Computed values

rock salt chromium nitride by vdW-DF-cx -> aggregate shear modulus 156 GPa, tensile modulus (isotropic) 391 GPa, aggregate Poisson's ratio 0.258; vs measured: Young's modulus = 400 GPa (B1-NaCl); CrN (Fm-3m): Poisson's ratio = 0.22 (film)
xenotime thulium phosphate by HSEsol -> K0 169 GPa; vs measured: bulk modulus = 144 GPa (zircon, 300 K, high-pressure XRD)
CoSb3 (Im-3) by r2SCANh -> volume per atom 23.0 Å³ per atom; vs measured: volume = 23.69 Å³/atom (diffraction)
AlB2-type zirconium diboride by HSE -> elastic modulus C33 469 GPa, elastic modulus C44 272 GPa, elastic modulus C66 276 GPa; vs measured: C33 = 436.1 GPa (single crystal, 300 K), C44 = 247.5 GPa (single crystal, 300 K), C66 = 255.4 GPa (single crystal, 300 K, rectangular parallelepiped resonance)
calcium fluoride (Fm3̄m, cubic) by r²SCAN -> enthalpy of formation -4.25 eV atom⁻¹; vs measured: formation enthalpy = -1219.6 kJ/mol
chalcopyrite copper aluminum ditelluride by BLYP -> volume per atom 29.8 Å³ per atom
inverse spinel iron orthotitanate (Imma, orthorhombic) by GGA-PBEsol -> magnetization M 0.04 μ_B/atom; vs measured: Fe2TiO4 (spinel, Fd-3m): saturation moment per atom = 0.0514 μB
Mn4Nb2O9 (P-3c1) by RPBE -> enthalpy of formation -1.91 eV atom⁻¹
Li₆Rb₅B₁₁O₂₂ (C2, monoclinic) by r2SCAN0 -> enthalpy of formation -2.55 eV atom⁻¹
lithium manganese phosphate (Pnma, orthorhombic) by PBE+D3 (remark: D3 may have made this false) -> spin magnetic moment of Mn 4.09 μ_B; vs measured: ordered moment = 4.29 μB (olivine, for Mn)
high-temperature Ru₂Ge₃ by B3LYP -> calculated smallest valence-to-conduction band separation at the same k-point 1.16 eV; vs measured: band gap = 0.34 eV (tetragonal (high-temperature), high-temperature phase, from resistivity, resistivity vs temperature)
cesium silver bismuth bromide double perovskite by vdW-DF3-opt2 -> volume per atom 35.6 Å³ per atom
LiLuF4 (I41/a) by SCAN -> volume per atom 11.4 Å³ per atom
FeBaF₄ (Cmc2₁, orthorhombic) by PBE0 -> calculated band gap 4.71 eV
rutile titanium dioxide (P4₂/mnm, tetragonal) by AM05 -> aggregate shear modulus 112 GPa, tensile modulus (isotropic) 287 GPa, aggregate Poisson's ratio 0.284, elastic modulus C11 270 GPa, elastic modulus C12 186 GPa, elastic modulus C13 158 GPa; vs measured: shear modulus = 111.5 GPa (polycrystal, 298 K, density 4250 kg/m3, read from graph), Young's modulus = 283 GPa (rutile, ceramic), Poisson's ratio = 0.28 (rutile), C11 = 284.2 GPa (rutile, single crystal, 100 K), C12 = 177.96 GPa (rutile, single crystal, 298 K), C13 = 147 GPa (single crystal, 300 K)
tricalcium tungstate (P2₁/c, monoclinic) by vdW-DF3-opt2 -> enthalpy of formation -3.05 eV atom⁻¹; vs measured: formation enthalpy = -2933 kJ/mol (298 K)
YMnO3 (P63cm) by SCAN -> enthalpy of formation -3.06 eV atom⁻¹
γ-Ni₃₁Si₁₂ by MS2 -> volume per atom 10.6 Å³ per atom; vs measured: volume = 11.01 Å³/atom (diffraction)
cubic CaZrO3 (Pm-3m) by PET-MAD (a learned potential that was trained on r2SCAN), at its own relaxed structure and not DFT's -> volume per atom 13.9 Å³ per atom; vs measured: volume = 12.99 Å³/atom (diffraction)
spinel cobalt chromite (Fd3̄m, cubic) by revPBE+D3 (remark: D3 may have made this false) -> high-frequency relative permittivity 10.3
B2 GaRh by r²SCAN -> cell parameter a 3.003 angstrom; vs measured: a = 3.01 Å (CsCl type)
La4Cu6MnS10 (P-1), on the r2SCAN structure by HSE -> calculated band gap 2.49 eV
alpha-gadolinium dicarbide by PET-OMATPES (a learned potential that was trained on r2SCAN), at its own relaxed structure and not DFT's -> enthalpy of formation -0.31 eV atom⁻¹; vs measured: formation enthalpy = -0.3496 eV/atom (298 K, solid-state galvanic cell)
MgAl2O4 spinel (Fd-3m) by revPBE+D3 -> elastic modulus C33 260 GPa, elastic modulus C44 144 GPa, elastic modulus C66 144 GPa; vs measured: C44 = 154.8 GPa (cubic, single crystal, 298 K)
In₂Na₂SiS₆ (Cc, monoclinic), r2SCAN-optimized structure by HSE -> calculated band gap 3.47 eV; vs measured: band gap = 3.27 eV (monoclinic)
B2 IrAl (Pm-3m) by rVV10 -> cell parameter a 3.037 angstrom; vs measured: a = 2.983 Å (CsCl type)
MoCeO₄Cl (Pc, monoclinic), cell and ions relaxed in r2SCAN+U by B3LYP -> calculated band gap 2.88 eV
orthorhombic BaI2 (Pnma) by r2SCAN+rVV10 -> cell parameter a 8.886 angstrom, b-axis lattice constant 5.272 angstrom, c 10.692 angstrom; vs measured: a = 8.922, b = 5.304, c = 10.695 Å (diffraction, on the paper's own axes)
LTB (I4₁cd, tetragonal) by AM05 -> elastic modulus C33 37.6 GPa, elastic modulus C44 52.8 GPa, elastic modulus C66 55.1 GPa; vs measured: C33 = 54.8 GPa, C44 = 57.3 GPa (tetragonal), C66 = 46.4 GPa (tetragonal)
rutile MgF2 (P42/mnm) by GGA-PBE -> low-frequency dielectric constant 5.6; vs measured: static permittivity = 5.5
hematite (iron(III) oxide) by BEEF-vdW -> cell parameter a 5.056 angstrom, c 13.951 angstrom; vs measured: a = 5.035, c = 13.749 Å (α, 298 K)
Ga₃Sc₅ (P6₃/mcm, hexagonal) by r2SCANh -> enthalpy of formation -0.60 eV atom⁻¹; vs measured: formation enthalpy = -475.2 kJ/mol (powder, 298 K, direct synthesis calorimetry)